DFT results

According to DFT (LDA), ordered Cs₀.₅K₀.₅Cl [Cmcm] has a computed E_g (direct) of 4.292 eV.
At the DFT-PBE level, PbSiC2 [P3m1] shows a formation energy from the elements of 0.84 eV per atom.
According to PET-OMat-S (machine-learned potential), ordered CoGe₀.₁₂₅Si₀.₈₇₅ [Pm] has a formation energy from the elements of -0.47 eV per atom.
At the HSE06@PBE level, InGa6AlN8 [Pm] (-0.5% biaxial strain in the (010) plane) shows a computed E_g (direct) of 2.805 eV.
According to PBE+U, Mg2Ni2OF6 [Fd-3m] has a largest on-site spin moment of 1.830 μB.
At the HSE06@PBE level, KLaSn₂O₆ [P4/mmm] (+3% uniaxial deformation along [001], cell otherwise fixed) shows a computed E_g (direct) of 3.253 eV.
According to DFT-PBE, a two-dimensional (2D) nanosheet of VSnS₄ has an electronic density of states near the Fermi level (within about 0.2 eV) of 0.419 states/eV per atom, a spin polarisation near the Fermi level of 62.94 % and a largest on-site spin moment of 0.740 μB.
According to PBE+D3(BJ), ordered InAl₀.₅Ga₀.₅Se₃ [R3] has a computed energy gap of 0.00 eV.
According to MACE-MPA-0 (machine-learned potential), ScVPt2 [Amm2] has a volume of 16.5 Å^3/atom.
According to PET-OMAD-S (machine-learned potential), Ta₂O₅ [Cmmm] (uniaxial strain ∥ [010]: -2%) (remark: without LO-TO splitting) has a highest Γ-point phonon frequency of 864 cm^-1.
At the MACE-MPA-0 (machine-learned potential) level, TiCrC2 [R-3m] (+2% uniaxial strain along [11-20]) shows an energy relative to the unstrained structure of 3.891 meV/atom and a uniaxial stress (tension positive) of 6.963 GPa.
According to Buckingham (force field), rutile (TiO₂) has a wavenumber of the lowest-lying optical phonon at the Brillouin zone centre (negative if imaginary) of 144.4 cm^-1.
According to DFT-PBEsol, ordered Hf₀.₇₅Zr₀.₂₅S₂ [P4̄2m] has a volume of 19.7 Å^3/atom.
At the DFT-r2SCAN level, GaSe [Fm3̄m] shows a volume of 20.4 Å^3/atom. In the lab, GaSe (P63/mmc) shows a volume of 24.24 Å³/atom (diffraction).
At the DFT (LDA) level, ordered WS₀.₂₅Se₁.₇₅ [Pm] ((001) in-plane biaxial strain of +1%, no out-of-plane cell relaxation) shows a computed energy gap of 0.81 eV.
At the PET-MAD-S 1.6 (machine-learned potential) level, a two-dimensional (2D) nanosheet of PbZnTe₂ (+0.5% equibiaxial in-plane strain) shows an energy relative to the unstrained structure of 0.422 meV/atom and an avg. in-plane σ_2D (tension > 0) of 0.327 N/m.
At the rev-vdW-DF2 level, Nb4S5Se3 [P3m1] (+1% biaxial strain in the (0001) plane) shows an energy relative to the unstrained structure of 2.881 meV/atom and an average in-plane normal stress (+ tensile, − compressive) of 2.088 GPa.
At the DFT-PBEsol level, KY₂CuS₄ [Cmcm] ((001) in-plane biaxial strain of +1%, no out-of-plane cell relaxation) shows a computed energy gap of 0.93 eV.
At the MACE-MPA-0 (machine-learned potential) level, CaYPS [P4/mmm] ((100)-plane biaxial strain: -0.8%) shows an energy relative to the unstrained structure of 1.284 meV/atom and an average in-plane normal stress (+ tensile, − compressive) of -1.129 GPa.
At the DFT-PBE level, Sc3GaN4 [C2/m] (at 6 GPa) shows a volume of 10.8 Å^3/atom.
At the DFT-PBEsol level, La₃Ir₈Ag [R3m] ((0001)-plane biaxial strain: +0.75%) shows an electronic density of states near the Fermi level (within about 0.4 eV) of 0.766 states/eV per atom, an energy relative to the unstrained structure of 2.156 meV/atom and an average in-plane normal stress (+ tensile, − compressive) of 2.600 GPa.
At the DFT-PBEsol level, CsCl-type AuLu shows a C44 of 45.90 GPa, a polycrystalline Poisson's ratio ν (Hill average) of 0.335, a polycrystalline longitudinal sound velocity of 3.312 km s⁻¹, a polycrystalline shear wave velocity of 1.651 km s⁻¹ and a θ_D from the mean sound velocity of 200.3 K.
According to MACE-MPA-0 (machine-learned potential), LuBiAl2O6 [P4/mmm] has a wavenumber of the lowest-lying optical phonon at the Brillouin zone centre (negative if imaginary) of -158.9 cm^-1.
At the MACE-MPA-0 (machine-learned potential) level, A15 Cr₃Si shows a formation energy from the elements of -0.33 eV per atom. Experiment gives it a formation enthalpy of -30 kcal/mol (298 K).